Simulation summary

With r2SCAN+SOC, we obtain for Ti<sub>5</sub>Ru (P4/mmm) a density of states within about 0.2 eV of the Fermi level of 1.261 states/eV per atom. With HSE06, we obtain for Zn<sub>2</sub>Pb<sub>2</sub>Bi<sub>3</sub>As (C2) a density of states within about 0.2 eV of the Fermi level of 0.083 states/eV per atom, a shear modulus (Hill average) of 17.62 GPa, a Young's modulus (Hill average) of 45.98 GPa, a Poisson's ratio (Hill average) of 0.305, a longitudinal speed of sound in a polycrystal of 2.852 km/s and a transverse speed of sound in a polycrystal of 1.512 km/s. With HSE03, we obtain for FeSi (iron monosilicide) (Pm-3m) (at 6 gigapascals) (remark: doubtful: the average over energy may be far from the value at the Fermi level itself, and can even change the other way) a density of states within about 0.2 eV of the Fermi level of 0.077 states/eV per atom. Calculations on In<sub>4</sub>N<sub>2</sub>PAs (Pm) (under +6.75% shear between [010] and [001]) with MS-PBEl yield a density of states within about 0.2 eV of the Fermi level of 0.124 states/eV per atom. With HSE06, we obtain for Sr<sub>2</sub>PtPd<sub>3</sub> (R-3m) ((10-10) plane strained biaxially by -0.8%) a density of states within about 0.2 eV of the Fermi level of 0.301 states/eV per atom, an energy relative to the unstrained cell of 1.323 meV/atom and a mean in-plane stress, positive in tension of -1.276 GPa. With LDA, we obtain for Cu<sub>2</sub>GeS<sub>4</sub> (I-42m) a density of states within about 0.2 eV of the Fermi level of 0.774 states/eV per atom. With MS-PBEl, we obtain for Pd5CdAs (P4/mmm) a density of states within about 0.2 eV of the Fermi level of 0.375 states/eV per atom. With PBEsol, we obtain for YCu4Zn2 (I4/mmm) (+1.5% biaxial strain in the (001) plane) a density of states within about 0.2 eV of the Fermi level of 0.461 states/eV per atom, an energy relative to the unstrained cell of 4.635 meV/atom and a mean in-plane stress, positive in tension of 3.417 GPa. Calculations on WRu<sub>3</sub>Si<sub>4</sub> (R3) (under +2.25% shear between [11-20] and [1-100]) with PBEsol yield a density of states within about 0.2 eV of the Fermi level of 0.572 states/eV per atom, an energy relative to the unstrained cell of 2.542 meV/atom and a shear stress of 2.709 GPa. With AM05, we obtain for RhCo<sub>2</sub>Al<sub>4</sub> (R-3m) a density of states within about 0.2 eV of the Fermi level of 0.609 states/eV per atom. Calculations on BaCdCu2P2 (P-3m1) (on the lattice of BaMgCu2P2) with r2SCAN yield a density of states within about 0.2 eV of the Fermi level of 0.090 states/eV per atom. With r2SCAN+D3(BJ), we obtain for As<sub>5</sub>P<sub>3</sub> (P3m1) (uniaxial [11-20] strain of +1%) a density of states within about 0.2 eV of the Fermi level of 0.121 states/eV per atom, an energy relative to the unstrained cell of 0.879 meV/atom and a uniaxial stress, positive in tension of 1.200 GPa. Calculations on LaPd<sub>4</sub>Zn (Cmmm) ((100) plane strained biaxially by -3%) with SCAN yield a density of states within about 0.2 eV of the Fermi level of 0.336 states/eV per atom. With PBEsol, we obtain for NbAs (P4/nmm) (on the lattice of HfAs) a density of states within about 0.2 eV of the Fermi level of 0.785 states/eV per atom, a mean Fermi velocity of 4.253 10⁵ m/s, a Drude plasma energy (mean over directions) of 5.411 eV, a Drude plasma energy (in the basal plane) of 6.218 eV, a Drude plasma energy (along c) of 3.240 eV and a resistivity times mean free path, ρλ (mean over directions) of 8.544 10⁻¹⁶ Ω m². With LDA, we obtain for MgLa<sub>2</sub>Al (P4/mmm) a density of states within about 0.2 eV of the Fermi level of 0.916 states/eV per atom and a mean Fermi velocity of 2.880 10⁵ m/s. Calculations on Mo<sub>2</sub>Ag<sub>2</sub>Cu (I4mm) (uniaxial [001] strain of +0.8%) with PBEsol yield a density of states within about 0.2 eV of the Fermi level of 0.694 states/eV per atom, an energy relative to the unstrained cell of 0.346 meV/atom and a uniaxial stress, positive in tension of 0.963 GPa. With rev-vdW-DF2, we obtain for Hf2GeN (P63/mmc) a density of states within about 0.2 eV of the Fermi level of 0.357 states/eV per atom. Calculations on Zn<sub>3</sub>Si (Pmmm) with HSE06 yield a density of states within about 0.2 eV of the Fermi level of 0.277 states/eV per atom and a mean Fermi velocity of 12.17 10⁵ m/s. With r2SCAN, we obtain for SrMg<sub>2</sub>Cu (R3m) (lattice parameters set to SrMg<sub>2</sub>Pt values) a density of states within about 0.2 eV of the Fermi level of 0.627 states/eV per atom, a mean Fermi velocity of 5.738 10⁵ m/s, a Drude plasma energy (mean over directions) of 5.264 eV, a Drude plasma energy (in the basal plane) of 5.910 eV, a Drude plasma energy (along c) of 3.645 eV and a resistivity times mean free path, ρλ (mean over directions) of 12.74 10⁻¹⁶ Ω m². With rVV10, we obtain for PdNb<sub>2</sub>S<sub>4</sub>Se<sub>2</sub> (C2/m) (uniaxial [010] strain of +1%, laterally clamped) a density of states within about 0.2 eV of the Fermi level of 0.180 states/eV per atom, an energy relative to the unstrained cell of 1.026 meV/atom and a uniaxial stress, positive in tension of 1.486 GPa. With rSCAN, we obtain for TaIr (Cmcm) a density of states within about 0.2 eV of the Fermi level of 0.535 states/eV per atom, a mean Fermi velocity of 3.958 10⁵ m/s and an energy relative to the P4/mmm structure of -9.42 meV/atom. Calculations on yttrium manganese silicide (YMn2Si2) (I4/mmm) (lattice fixed to that of ScMn2Si2) with WC yield a density of states within about 0.2 eV of the Fermi level of 0.499 states/eV per atom, a spin polarisation near the Fermi level of 19.60 % and a largest spin moment on one atom of 1.641 μB. As measured, unstrained YMn2Si2 (I4/mmm) has an ordered moment of 2.4 μB (for Mn, 80 K, neutron powder diffraction). Calculations on Mn<sub>2</sub>B<sub>2</sub>Si (Cmmm) with PBEsol yield a density of states within about 0.2 eV of the Fermi level of 0.522 states/eV per atom. With SCAN+rVV10, we obtain for BaSr<sub>3</sub>Co<sub>2</sub>Pd<sub>2</sub>N<sub>2</sub> (Fmmm) a density of states within about 0.2 eV of the Fermi level of 0.391 states/eV per atom.